In the lab, K2Hg3Sn2S8 (Aea2) shows a = 19.563, b = 9.853, c = 8.467 Å (single crystal, single-crystal X-ray diffraction, on the paper's own axes). With r2SCAN meta-GGA, we obtain for K2Hg3Sn2S8 (Aea2) a lattice parameter along the a axis of 19.776 Å, a lattice parameter b of 10.031 Å and a c of 8.551 Å. As measured, SeCl4 (C2/c) has a formation enthalpy of -183.3 kJ/mol, or -0.38 eV/atom (298 K). Calculations on beta-SeCl4 with revPBE+D3 yield a heat of formation of -0.49 eV atom⁻¹. With HSE06+D3, we obtain for BaLa2In2S7 (Pbam) an average volume per atom of 23.4 Å³ per atom. Measurements on W10O29 (P2/m) find a formation enthalpy of -16200 kJ/mol for W20O58 (monoclinic). With vdW-DF-cx, we obtain for Magnéli phase W10O29 a heat of formation of -2.21 eV atom⁻¹. When MgF2 (P42/mnm) is measured, the formation enthalpy is -1124.2 kJ/mol, or -3.8839 eV/atom (sellaite, 298.15 K). With vdW-DF2, we obtain for tetragonal MgF2 a heat of formation of -3.91 eV atom⁻¹. In experiments on LiYF4 (I41/a), the shear modulus is 35 GPa (Voigt average of ultrasonic elastic constants), the Young's modulus is 75 GPa, the Poisson's ratio is 0.33 (laser rod material), the C11 is 121 GPa (single crystal), the C12 is 60.9 GPa (tetragonal, single crystal, 298 K) and the C13 is 52.6 GPa (ultrasonic). With rev-vdW-DF2, we obtain for scheelite LiYF4 a polycrystalline shear modulus G of 32.6 GPa, an isotropic Young's modulus of 86.5 GPa, a ν_iso of 0.326, an elastic constant C11 of 119 GPa, an elastic constant C12 of 55.8 GPa and an elastic constant C13 of 60.6 GPa. With revPBE+D3, we obtain for red bronze KMo3O9 (C2/m) a calculated direct band gap of 0.69 eV. Calculations on Fe2B2O5 (P-1) with revPBE (remark: in its own antiferromagnetic order) yield a magnetization M of 0.00 μB per atom. Calculations on LuNi2B2C (I4/mmm, no. 139) with PBEsol, Reuss's bound at 300 K, on the crystal relaxed again in that yield a bulk modulus of 199 GPa. With DFT (PBEsol), we obtain for Pd2MnSn (Fm-3m) a heat of formation of -0.36 eV atom⁻¹. Calculations on the cobalt phosphide CoP (Pnma, no. 62) with vdW-DF-cx yield an elastic constant C33 of 340 GPa, an elastic constant C44 of 122 GPa and an elastic constant C66 of 128 GPa. Measurements on MnNb2O6 (Pbcn) find a static permittivity of 20.9 (ceramic, at 6.8 GHz). Calculations on the manganese niobium oxide MnNb2O6 (Pbcn, no. 60) with r2SCAN+D3, with HSE06's ε∞ (remark: D3 may have made this false) yield an ε(0) of 23.0. As measured, RbBr (Fm-3m) has a cohesive energy of 140.8 kcal/mol. With r2SCAN+rVV10, we obtain for rock-salt RbBr a crystal cohesive energy of 3.14 eV atom⁻¹. With DFT (PBE), we obtain for Heusler Ni2VSn (Fm-3m, no. 225) a V spin moment of 1.14 μ_B. As measured, Sc2Co (I4/mcm) has a formation enthalpy of -80.09 kJ/mol (powder, direct synthesis calorimetry). Calculations on the Sc-Co compound Sc2Co (I4/mcm, no. 140) with r2SCANh yield a heat of formation of -0.10 eV atom⁻¹. When SiP (Cmc21) is measured, a = 3.526, b = 20.563, c = 13.666 Å (293 K, diffraction, on the paper's own axes). Calculations on orthorhombic SiP (Cmc21) with AM05 (remark: it relaxed far from the starting structure) yield a lattice parameter along the a axis of 3.501 Å, a lattice parameter b of 20.357 Å and a c of 22.941 Å. Experimentally, InF3 (R-3c) has a formation enthalpy of -1189 kJ/mol. Calculations on InF3 (R-3c) with MS2 yield a heat of formation of -2.42 eV atom⁻¹. In the lab, SnO (P4/nmm) shows a formation enthalpy of -285 kJ/mol, or -1.477 eV/atom (298 K). Calculations on alpha-SnO with MS2 yield a heat of formation of -1.31 eV atom⁻¹. Measurements on LiGaO2 (Pna21) find a refractive index of 1.7702 (single crystal, at 410 nm, least principal value). Calculations on β-LiGaO2 with PBE+D3 (remark: of the electrons alone, at long wavelengths) yield an index of refraction (n) of 1.83 and a birefringence of 0.0369. As measured, AgBr (Fm-3m) has a shear modulus of 8.8 GPa, a Young's modulus of 25.3 GPa, a Poisson's ratio of 0.399, a C11 of 56.2 GPa (rock salt, single crystal) and a C12 of 33 GPa (single crystal, 293 K, ultrasonic). With revTPSS, we obtain for bromargyrite (AgBr) a polycrystalline shear modulus G of 8.16 GPa, an isotropic Young's modulus of 23.1 GPa, a ν_iso of 0.415, an elastic constant C11 of 69.4 GPa, an elastic constant C12 of 33.5 GPa and an elastic constant C13 of 33.5 GPa. In experiments on CuBr (F-43m), the static permittivity is 7.9 (300 K). Calculations on γ-CuBr (F-43m) with DFT (PBE) yield an ε(0) of 9.5. Measurements on PbCu2O2 (C2/c) find a = 8.223, b = 8.289, c = 6.015 Å (diffraction, on the paper's own axes). With revPBE, we obtain for the lead copper oxide PbCu2O2 (C2/c, no. 15) a lattice parameter along the a axis of 8.349 Å, a lattice parameter b of 8.621 Å, a c of 6.118 Å and a unit-cell angle β of 131.66 °. With BEEF-vdW, we obtain for beta-NaBH4 (P42/nmc, no. 137) an average volume per atom of 9.4 Å³ per atom. Experimentally, ZnCo2O4 (Fd-3m) has a highest zone-centre phonon of 717.8 cm⁻¹ (film, resonance Raman). With PBE0, we obtain for the zinc cobalt oxide ZnCo2O4 (Fd-3m, no. 227) (remark: without LO-TO splitting) a highest phonon wavenumber at q = 0 (without LO–TO splitting) of 751 1/cm.